DFT results

crystal  symmetry  case  method  remark  volume [Å³/atom]  experimental value
tantalum vanadium oxide (TaVO4)  Cmmm, #65  -  GGA-PBE  -  11  -
Ru-Co-Pt-Ni compound RuCoPtNi  Pmmm, #47  -  GGA-PBEsol  -  12  -
SiBr4 (silicon tetrabromide)  P2_1/c, #14  biaxially strained by +1% in the (100) plane  r2SCAN+D3(BJ)  -  34  unstrained SiBr4 (P21/c): volume = 33.91 Å³/atom (147 K, diffraction)
Ag-Cu-Ni compound Ag2CuNi  P4/mmm, #123  external pressure of 16 GPa  GGA-PBEsol  -  13  -
AlB5As6  P-62m, #189  -  GFN1-xTB (tight binding)  doubtful: it relaxed to a cell whose proportions differ from the given one's by over 8%  18  -
W2SSe3  P3m1, #156  -  DFT-LDA  -  19  -
strontium calcium titanium oxide (SrCaTi2O6)  Cmmm, #65  biaxially strained by -2% in the (001) plane  rigid-ion Morse (force field)  -  11  -
Mo2S2SeTe  P3m1, #156  biaxially strained by +3% in the (0001) plane  PET-MAD-S 1.6+D3(BJ) (machine-learned potential)  -  21  -
K-Ag-Bi compound K3Ag3Bi2  P-6m2, #187  -  GGA-PBE  -  33  -
strontium zirconium tin oxide (Sr2ZrSnO6)  P4/mmm, #123  external pressure of 8 GPa  r²SCAN  -  13  -
CuScO2 (copper scandium oxide)  P-6m2, #187  -  rigid-ion Morse (force field)  -  11  CuScO2 (P63/mmc): volume = 12.79 Å³/atom (300 K, diffraction)
niobium molybdenum nitride (NbMoN2)  P-6m2, #187  external pressure of 7.5 GPa  MACE-MPA-0 (machine-learned potential)  -  10  -
GeSi2N4  R3m, #160  +1.5% uniaxial strain parallel to [0001]  GFN1-xTB (tight binding)  -  10  -
MgO (magnesium oxide)  Fm-3m, #225  +0.75% uniaxial strain parallel to [110]  rigid-ion Morse (force field)  -  10  unstrained MgO (Fm-3m): volume = 9.34 Å³/atom (diffraction)
SiSn  P6_3mc, #186  -  WC  -  27  -
barium tin titanium oxide (Ba2SnTiO6)  P4/mmm, #123  -  GGA-PBEsol  -  13  -
BN  F-43m  -1% biaxial strain in the (001) plane  GGA-PBE  -  6  unstrained BN (F-43m): volume = 5.91 Å³/atom (diffraction)
Ru2Cl5Br  Amm2, #38  biaxially strained by +1.5% in the (001) plane  PBE+D3(BJ)  -  24  -
CdHgSSe  R3m, #160  -  revPBE  -  28  -
HfSi3O8  C2/m, #12  -  GGA-PBEsol  -  9  -
zinc-blende AlP  F-43m  -1.6% biaxial strain in the (111) plane  MACE-MPA-0 (machine-learned potential)  -  20  -
Ga2SbAs  P-4m2  -  MACE-MPA-0 (machine-learned potential)  -  27  -
Mg-Ga-Bi compound Mg10GaBi  C2, #5  -  vdW-DF-C09  -  23  -
SnAl2SiO6  R3, #146  -  MACE-MPA-0 (machine-learned potential)  -  10  -
rutile NiF2  P42/mnm  -  GGA-PBE  doubtful  11  volume = 11.11 Å³/atom (diffraction)
Cs2KAlI6  Fm-3m  -  CHGNet 0.3.0 (machine-learned potential)  -  47  -
Ru-Cu-Al compound Ru8CuAl7  I4/mmm, #139  biaxially strained by +1% in the (001) plane  r²SCAN  -  13  -
B2 AuZn  Pm-3m, #221  biaxially strained by +2% in the (001) plane  r²SCAN  -  16  unstrained AuZn (Pm-3m): volume = 15.58 Å³/atom (diffraction)
Co5Ni2SiGe3  P-6m2, #187  external pressure of 6 GPa  r²SCAN  doubtful  12  -
SnPbSTe  R3m, #160  -  rev-vdW-DF2  -  29  -
indium germanide (InGe)  F-43m, #216  -  r2SCAN+rVV10  -  29  -
BaSc2Si2  P4mm  -  PET-OMAD-S+D3(BJ) (machine-learned potential)  -  31  -